[HISS] hexagonal TiAg2 (P6/mmm, #191): theoretical VBM–CBM gap = 0.0 eV
[DFT (r2SCAN)] trigonal TaWS2Te2 (P3m1, #156) (remark: doubtful: the average over energy may be far from the value at the Fermi level itself, and can even change the other way): electronic density of states near the Fermi level (within about 0.4 eV) = 0.474 states/eV per atom
[r2SCAN+SOC] trigonal W2Al(11-20) surface (P-3m1, #164), 13.3 Å film: electronic density of states near the Fermi level (within about 0.2 eV) = 0.586 states/eV per atom
[DFT (r2SCAN)] Sc4Nb4BiAs3 (Amm2): average distance from As to its 9 nearest neighbors = 2.829 Å
[optB88-vdW] rhombohedral Mg3Ag2Al7 (R-3m, #166), Sn incorporated on the Al sublattice (Sn_Al) (7-fold site), 1 in 28 (remark: doubtful: it includes the strain energy of another functional's geometry): substitutional energy = 0.6 eV
[PBEsol+D3] orthorhombic ordered Ga0.8Al0.2N (Imm2, #44), As incorporated on the N sublattice (As_N) (next to 4 Ga), 1 in 25: theoretical largest Eg near the Fermi energy = 1.632 eV, theoretical occupied-unoccupied gap = 1.632 eV [observed: Ga0.8Al0.2N (alloy, wurtzite, P63mc): band gap 3.88 eV (film, 295 K, optical transmission)]
[DFT (PBEsol)] tetragonal Sc2Pd2Pb (P4/mbm, #127): electronic density of states near the Fermi level (within about 0.4 eV) = 0.549 states/eV per atom
[DFT (r2SCAN)] monoclinic Ta10W(0 0 1) surface (C2/m, #12), 18.5 Å film: average nearest-neighbour interatomic distance = 2.753 Å, geometric slab thickness excluding atomic radii = 17.33 Å, minimum interatomic distance = 2.552 Å
[hybrid DFT (HSE06)] orthorhombic Cu2SnS2Se(1 1 0) surface (Cmc21, #36), 5.8 Å film: electron affinity = 4.2 eV
[DFT (PBEsol)] ordered AlTe0.5Se0.5, two-dimensional structure: electron affinity = 3.4 eV
[LAK] CaSnGeP2 (R3m): optical transition energy (median) = 2.863 eV
[DFT (r2SCAN)] PdZrAs2 (P4/nmm), (100) surface, 9.7 Å film: theoretical VBM–CBM gap = 0.0 eV
[DFT (PBEsol)] tetragonal Ca2Cu3InSn4 (P-4m2, #115): volume = 22 A^3/atom
[hybrid DFT (HSE06)] Pt2AgCu4 (R3m), (11-20) surface, 4.0 Å film (remark: doubtful: it includes the strain energy of another functional's geometry): surface energy per unit area = 1.6 J m⁻²
[DFT (PBEsol)] tetragonal FeRh2Co (I-4m2, #119): volume = 12 A^3/atom
[HISS] Ru2Co2NiAl5, (11-20) slab, about 8 Å thick (on the ordered crystal's own axes): work function = 4.8 eV
[DFT (r2SCAN)] HfSnPtS6, Al incorporated on the Pt sublattice (Al_Pt) in a sheet, 1 in 4: work function = 6.9 eV
[DFT (r2SCAN)] PdPtSn (P31m): electronic density of states near the Fermi level (within about 0.4 eV) = 0.243 states/eV per atom
[DFT (r2SCAN)] trigonal HfSeTe (P3m1, #156), As incorporated on the Se sublattice (As_Se) (site 1 of 4), 1 in 16: electronic density of states near the Fermi level (within about 0.4 eV) = 0.175 states/eV per atom
[hybrid DFT (HSE06)] monoclinic Lu3ScC3 (Cc, #9): average distance from Sc to its 3 nearest neighbors = 2.262 Å, average distance from Lu to its 3 nearest neighbors = 2.359 Å
[DFT (r2SCAN)] monoclinic Li3RuO4 (P2/c, #13), F incorporated on the O sublattice (F_O) (next to 5 Li and 1 Ru), 1 in 16: total magnetization of the cell = 1 Bohr magnetons, largest single-site spin moment (m_max) = 1.654 Bohr magnetons
[HSEsol] rhombohedral ordered Mg0.25Hg0.25Zn0.5S(11-20) surface (R3m, #160), 7.8 Å film: ionisation energy = 6.5 eV
[DFT (r2SCAN)] tetragonal BaMgAsF (P4/nmm, #129), Si incorporated on the As sublattice (Si_As), 1 in 8: theoretical largest Eg near the Fermi energy = 1.477 eV, theoretical occupied-unoccupied gap = 0.000 eV
[vdW-DF-cx] orthorhombic Sc6Zn5Si (Cmmm, #65): theoretical VBM–CBM gap = 0.0 eV
[r2SCAN+rVV10] Mg2MnAu9 (P4/mmm): spin polarisation in the vicinity of the Fermi level = -11.71 %, largest single-site spin moment (m_max) = 4.478 Bohr magnetons
[r2SCAN+D3(BJ)] triclinic CaSb2F12 (P-1, #2), two-dimensional structure, 1 layer: electron affinity = 5.1 eV
[vdW-DF2] Mg2Au4Sn (C2/m), Ag substituting for Au (next to 8 Au and 6 Mg), 1 in 24 (remark: doubtful: it includes the strain energy of another functional's geometry): substitutional energy = -0.1 eV
[DFT (r2SCAN)] monoclinic Zr2CoNi (P21/m, #11): unit-cell edge length a = 5.218 Å, b = 4.035 Å, unit-cell parameter c = 6.485 Å, conventional unit-cell parameter β = 107.8 degrees
[hybrid DFT (HSE06)] rhombohedral calcium metastannate(11-20) surface (R-3, #148), 8.3 Å film: theoretical lowest direct bandgap = 3.784 eV
[SevenNet-0 (machine-learned potential)] orthorhombic CaMn2NAs (Cmcm, #63), neutral Mn-on-Ca antisite (Mn_Ca), 30-atom cell, from the pure elements: ΔEf = 2.9 eV
[hybrid DFT (HSE06)] monoclinic Fe4ZnGa(1 1 0) surface (C2/m, #12), 10.5 Å film: net magnetization = 1.9 μB/atom
[r2SCAN+D3(BJ)] hexagonal niobium(IV) selenide (P63/mmc, #194), Pd incorporated on the Nb sublattice (Pd_Nb) (site 2 of 2), 1 in 16 (remark: doubtful: the cells may differ in a second way, such as a distortion that only some of them made, so their differences needn't come from the stated change): electronic density of states near the Fermi level (within about 0.4 eV) = 0.482 states/eV per atom